Calculated properties

When Zn3Sb2 in C2/m ((010)-plane biaxial strain: +2.4%, cell clamped out of plane) is calculated with r2SCAN-L (remark: doubtful: the average over energy may be far from the value at the Fermi level itself, and can even change the other way), the DOS near E_F (about ±0.2 eV) is 0.031 states/eV per atom.
When GaNi5Se2 in I4/mmm ((001) biaxial strain, ε = -3%) is calculated with LDA (VWN), the DOS near E_F (about ±0.2 eV) is 0.472 states/eV per atom.
When B2 TiAu in Pm-3m is calculated with r2SCAN+rVV10, the DOS near E_F (about ±0.2 eV) is 0.794 states/eV per atom, the mean magnitude of the group velocity on the Fermi surface is 3.576 10⁵ m/s, the spin polarization near the Fermi level is 21.66 % and the maximum spin magnetic moment on a single atom is 0.878 Bohr magnetons. Experimentally, TiAu (orthorhombic Pmma) has an ordered moment of 0.15 μB (for Ti, neutron diffraction).
When Co2SiGe in Cm (-1.6% uniaxial strain along [001]) is calculated with DFT-r2SCAN, the DOS near E_F (about ±0.2 eV) is 0.530 states/eV per atom, the E(ε) − E(0) is 3.211 meV atom⁻¹ and the uniaxial normal stress (compression negative) is -5.243 GPa.
When TlHO in P-1 is calculated with rev-vdW-DF2, the DOS near E_F (about ±0.2 eV) is 0.497 states/eV per atom, the isotropic shear modulus μ (Hill approximation) is 7.73 GPa, the polycrystalline Young's modulus (Hill) is 20.45 GPa and the Poisson's ratio (Voigt–Reuss–Hill average) is 0.323.
When Sc2RuCu in Fm-3m is calculated with DFT-r2SCAN, the DOS near E_F (about ±0.2 eV) is 0.533 states/eV per atom and the mean magnitude of the group velocity on the Fermi surface is 5.689 10⁵ m/s.
We ran DFT-PBEsol on GaKOS in Pmm2 and found that its DOS near E_F (about ±0.2 eV) is 0.080 states/eV per atom.
We ran DFT-HSE06 on In4Rh2IrBa in R-3m ((11-20) biaxial strain, ε = +4.5%) and found that its DOS near E_F (about ±0.2 eV) is 0.435 states/eV per atom, its E(ε) − E(0) is 32.45 meV atom⁻¹ and its average in-plane stress (σ_xx + σ_yy)/2 (tensile > 0) is 4.633 GPa.